Simulation summary

Within PET-OMat-S (machine-learned potential), the Y-Cu-In compound YCu4In in F-43m is found to have an average volume per atom of 15.8 Å³ per atom.
Within DFT (r2SCAN), LaGa6 in Pm-3m is found to have an average volume per atom of 28.2 Å³ per atom.
Within DFT (PBEsol), the platinum palladium germanide PtPd3Ge4 in Pm ((001) biaxial strain, ε = -3%) is found to have an average volume per atom of 15.6 Å³ per atom.
Within r2SCAN+D3(BJ), HfSSe in P2/m is found to have an average volume per atom of 23.9 Å³ per atom.
Within DFT (PBE), CsCl-type rubidium iodide is found to have an average volume per atom of 45.4 Å³ per atom. In the lab, RbI (Fm-3m) shows a volume of 49.47 Å³/atom (diffraction).
Ca2RuO4 in Cmce was studied in SevenNet-0 (machine-learned potential), where its average volume per atom equals 12.8 Å³ per atom. Experimentally, Ca2RuO4 (Pbca) has a volume of 12.69 Å³/atom (diffraction).
Within PET-OMAD-S (machine-learned potential), Al2B2N3Sb in Amm2 (external pressure of 4 GPa) is found to have an average volume per atom of 13.4 Å³ per atom.
calcium thiogallate (CaGa2S4) in Cccm (+1.5% strain applied along the [100] axis) was studied in DFT (PBEsol), where its average volume per atom equals 21.5 Å³ per atom. In experiments on unstrained CaGa2S4 (P21/c), the volume is 22.55 Å³/atom (270 K, diffraction).
the strontium niobium titanium oxide Sr2NbTiO6 in P4/mmm was studied in PET-OMat-S (machine-learned potential), where its average volume per atom equals 13.0 Å³ per atom.
Within SevenNet-0 (machine-learned potential), In2NAs in P-4m2 is found to have an average volume per atom of 22.4 Å³ per atom.
the barium bismuth antimonide Ba4BiSb in I4mm was studied in DFT (r2SCAN), where its average volume per atom equals 44.5 Å³ per atom.
hafnium silicate (HfSiO4) in P4/mmm was studied in DFT (PBEsol), where its average volume per atom equals 9.3 Å³ per atom. Experiment gives HfSiO4 (I41/amd) a volume of 10.73 Å³/atom (diffraction).
Within GFN1-xTB (tight binding), h-boron nitride is found to have an average volume per atom of 9.2 Å³ per atom. Measurements on it find a volume of 9.04 Å³/atom (diffraction).
the lead zinc chloride Pb2ZnCl6 in I4/mmm was studied in r2SCAN+rVV10, where its average volume per atom equals 23.5 Å³ per atom.
the barium nickel tungsten selenide Ba2NiWSe6 in Fm-3m was studied in DFT (PBEsol), where its average volume per atom equals 23.9 Å³ per atom.
the manganese silver nitride Mn3AgN in P-4m2 ((001) biaxial strain, ε = +1%) was studied in DFT (PBEsol), where its average volume per atom equals 11.8 Å³ per atom. When unstrained Mn3AgN (Pm-3m) is measured, the volume is 12.99 Å³/atom (diffraction).
alpha-bismuth (external pressure of 3 GPa) was studied in PW91, where its average volume per atom equals 34.3 Å³ per atom. Measurements on Bi (R-3m) at ambient pressure find a volume of 35.07 Å³/atom (78 K, diffraction).
ZrPbGeSiO8 in P2 was studied in DFT (PBE), where its average volume per atom equals 11.1 Å³ per atom.
Within DFT (PBE), Hf4CN3 in Cmmm ((001) biaxial strain, ε = +1%) is found to have an average volume per atom of 12.1 Å³ per atom.
Within PET-OMat-S (machine-learned potential), In2GaAsSb2 in Imm2 ((010) biaxial strain, ε = +3.6%) is found to have an average volume per atom of 33.6 Å³ per atom.
Within SevenNet-0 (machine-learned potential), the Ti-Cu-Al compound TiCuAl2 in Imm2 is found to have an average volume per atom of 14.9 Å³ per atom.
Within SevenNet-l3i5 (machine-learned potential), Sn5C3Ge2 in P3m1 is found to have an average volume per atom of 20.5 Å³ per atom.
Ga6PAs2Sb3 in P3m1 was studied in DFT (PBE), where its average volume per atom equals 26.4 Å³ per atom.
Within optB88-vdW, wurtzite aluminum nitride is found to have an average volume per atom of 10.7 Å³ per atom. As measured, AlN (P63mc) has a volume of 10.43 Å³/atom (diffraction).